When KLiSi2O5 (P21) is measured, the volume is 12.99 Å³/atom (150 K, diffraction). According to DFT-r2SCAN, KLiSi2O5 (space group P21) has a cell volume per atom of 13.2 Å^3/atom.

At the DFT-r2SCAN level, Sr2Eu2Sb2O (space group I4/mmm) shows a cell volume per atom of 29.6 Å^3/atom.

At the HSE06+D3 level, rhombohedral CaCu3As2 (space group R-3m) shows a cell volume per atom of 16.8 Å^3/atom.

According to DFT-r2SCAN, rhombohedral LaAcMo2N6 (space group R3) has a cell volume per atom of 13.5 Å^3/atom.

In the lab, Fe2BO4 (P21/c) shows a volume of 9.83 Å³/atom (diffraction). At the DFT-PBE level, cubic Fe2BO4 (space group Fd-3m) shows a cell volume per atom of 8.7 Å^3/atom.

According to DFT-r2SCAN, VGa (space group P4/mmm) has a cell volume per atom of 14.4 Å^3/atom.

At the DFT-PBE level, trigonal Ti5Nb2In2B10 (space group P3m1) shows a cell volume per atom of 11.1 Å^3/atom.

At the DFT-r2SCAN level, CaFe2PdO6 (space group C2/c) shows a cell volume per atom of 12.2 Å^3/atom.

At the DFT-PBE level, hexagonal CsLaTe2 (space group P6_3/mmc) shows a cell volume per atom of 44.0 Å^3/atom.

At the r2SCAN+U level, MnCrCl4 (space group Fdd2) shows a cell volume per atom of 22.9 Å^3/atom.

In experiments on MoN (P63mc), the volume is 10.01 Å³/atom (diffraction). At the DFT-r2SCAN level, NiAs-type MoN (space group P63/mmc) shows a cell volume per atom of 10.1 Å^3/atom.

At the r2SCAN+rVV10 level, SnGe4Te5 (space group Cm) shows a cell volume per atom of 28.4 Å^3/atom.

According to DFT-r2SCAN, Ru3ZnSi2 (space group P4/mmm) has a cell volume per atom of 12.7 Å^3/atom.

At the DFT-r2SCAN level, orthorhombic Ba2RhH5 (space group Pmn2_1) shows a cell volume per atom of 16.3 Å^3/atom.

According to DFT-r2SCAN, hexagonal MoFeP2 (space group P6_3/mmc) (spin-paired calculation) has a cell volume per atom of 13.0 Å^3/atom.

At the DFT-r2SCAN level, trigonal V3CrAl2C2 (space group P3m1) (spin-paired calculation) shows a cell volume per atom of 11.6 Å^3/atom.

According to DFT-r2SCAN, trigonal BaMg5Sb4 (space group P-3m1) has a cell volume per atom of 29.3 Å^3/atom.

At the DFT-PBE level, orthorhombic Ce2TiN3 (space group Immm) shows a cell volume per atom of 14.4 Å^3/atom.

At the r2SCAN+rVV10 level, CaI2 (space group Pnnm) shows a cell volume per atom of 40.5 Å^3/atom.

According to r2SCAN+rVV10, orthorhombic PbIBr (space group Pnma) has a cell volume per atom of 32.7 Å^3/atom.

At the DFT-r2SCAN level, cubic CsRbPtCd (space group F-43m) shows a cell volume per atom of 35.9 Å^3/atom.

According to DFT-r2SCAN, monoclinic Be2(PO4)F (space group Cc) has a cell volume per atom of 10.1 Å^3/atom.

At the DFT-r2SCAN level, cubic BaSrTa2O6 (space group Fm-3m) shows a cell volume per atom of 13.4 Å^3/atom.

As measured, Ba4CeMn3O12 (R-3m) has a volume of 13.88 Å³/atom (diffraction). According to DFT-PBE, 12R-Ba4CeMn3O12 has a cell volume per atom of 14.2 Å^3/atom.